At the PBE level, monoclinic FeP4 (space group No. 15) shows a volume per atom of 14.7 Å³/atom. In the lab, FeP4 (C2221) shows a volume of 14.13 Å³/atom (diffraction).

According to r2SCAN+rVV10, monoclinic ZrTe2Br2 (space group No. 12) has a volume per atom of 30.8 Å³/atom.

According to r2SCAN+rVV10, tetragonal NaTlF4 (space group No. 123) has a volume per atom of 12.7 Å³/atom.

At the r2SCAN level, LiSc4Ru2Al (space group P4/mmm) shows a volume per atom of 18.2 Å³/atom.